DFT results

| crystal | symmetry | case | functional | remark | result | experiment |
|---|---|---|---|---|---|---|
| Al3 Pt2 | P-3m1, No. 164 | - | LDA | - | density of electronic states g(E) within roughly 0.2 eV on either side of the Fermi level 0.169 states/eV per atom | - |
| Mg2SiO4 | Fd-3m | +0.8% uniaxial strain along [001] | WC | doubtful | harmonic average of the effective mass of holes over crystal directions 5.234 m0 | - |
| Ge1 N1 Na1 O1 | R3m, No. 160 | - | LDA | doubtful: the gap is so narrow that the bands may be inverted | harmonic average of the effective mass of holes over crystal directions 1.198 m0 | - |
| Ca1 O2 Sr1 | P4/mmm, No. 123 | - | TPSS | - | ΔH$_{mix}$ relative to SrO (Fm-3m) and CaO (Fm-3m) 52.57 meV/atom | - |
| D022 VAl$_{3}$ | - | - | GGA-PBEsol | - | Debye temperature from elastic constants 709.3 K | - |
| TiRu3 | I4/mmm | on the lattice of TiAl3 | PBE+SOC | - | density of electronic states g(E) within roughly 0.2 eV on either side of the Fermi level 1.391 states/eV per atom; average electron speed at the Fermi level 2.869 10⁵ m/s | - |
| Ba2 Cl1 N1 | R-3m, No. 166 | - | GGA-PBEsol | - | enthalpy of formation -1.44 eV/atom | - |
| MgO | Fm-3m | at 12 GPa | rigid-ion Morse (force field) | - | cell volume per atom 9.0 Å³/atom | MgO (Fm-3m) at ambient pressure: volume = 9.34 Å³/atom (diffraction) |
| Al1 C1 N1 Zr1 | R3m, No. 160 | - | GGA-PBEsol | - | density of electronic states g(E) within roughly 0.2 eV on either side of the Fermi level 0.057 states/eV per atom; isotropic shear modulus μ (Hill approximation) 102.3 GPa; modulus of elasticity (Hill average) 266.6 GPa; elastic modulus C$_{11}$ 452.1 GPa; elastic modulus C$_{12}$ 133.8 GPa; elastic modulus C$_{13}$ 101.0 GPa | - |
| Ga1 In1 P2 | P-4m2, No. 115 | - | GGA-PBEsol | - | harmonic average of the effective mass of holes over crystal directions 0.165 m0 | - |
| WSeTe | R3m | - | PBE+D3(BJ) | without LO-TO splitting | highest-frequency Γ mode without LO–TO splitting 276 1/cm | - |
| wurtzite AlN | P6$_{3}$mc, No. 186 | -0.75% (0001) biaxial strain | AM05 | - | effective mass of electrons 0.30 m0 | - |
| CrB-type NbB | Cmcm, No. 63 | - | RPBE | - | density of electronic states g(E) within roughly 0.2 eV on either side of the Fermi level 0.245 states/eV per atom; average electron speed at the Fermi level 5.757 10⁵ m/s | - |
| cubic AlAs | - | - | PET-OMat-S (machine-learned potential) | - | cell volume per atom 23.6 Å³/atom | volume = 22.67 Å³/atom (diffraction) |
| Zn2STe | P-4m2 | +3% biaxial strain in the (001) plane | PBEsol+D3(BJ)+U | - | cell volume per atom 22.6 Å³/atom | - |
| In1 Na1 O2 | R-3m, No. 166 | +0.5% axial strain in the [0001] direction | GGA-PBEsol | - | cell volume per atom 12.5 Å³/atom | - |